Computed values

With PET-OMat-S (machine-learned potential), we obtain for CuInAsCl (I2_12_12_1) a bulk modulus of 35 GPa.

Calculations on Pb7Se6Te (C2/m) with PET-OMat-S (machine-learned potential) yield a bulk modulus of 43 GPa.

With Stillinger-Weber (force field), we obtain for Hg2STe (R3m) (on the lattice of Cd2STe) a bulk modulus of 50 GPa.

With GGA-PBE, we obtain for fcc Cu a bulk modulus of 142 GPa. In the lab, Cu (Fm-3m) shows a bulk modulus of 142 GPa (0 K).

Calculations on cubic GeTe (Fm-3m) with PW91 yield a bulk modulus of 50 GPa. In experiments on GeTe (R3m), the bulk modulus is 35 GPa (synchrotron powder XRD in a diamond anvil cell).

With GGA-PBE, we obtain for NbTi3Si2Ge2 (Pmmm) a bulk modulus of 129 GPa.

Calculations on AuGaO2 (P63/mmc) with PET-OMAD-S (machine-learned potential) yield a bulk modulus of 167 GPa.

With PET-OMat-S+D3(BJ) (machine-learned potential), we obtain for SnSi7C8 (P3m1) a bulk modulus of 202 GPa.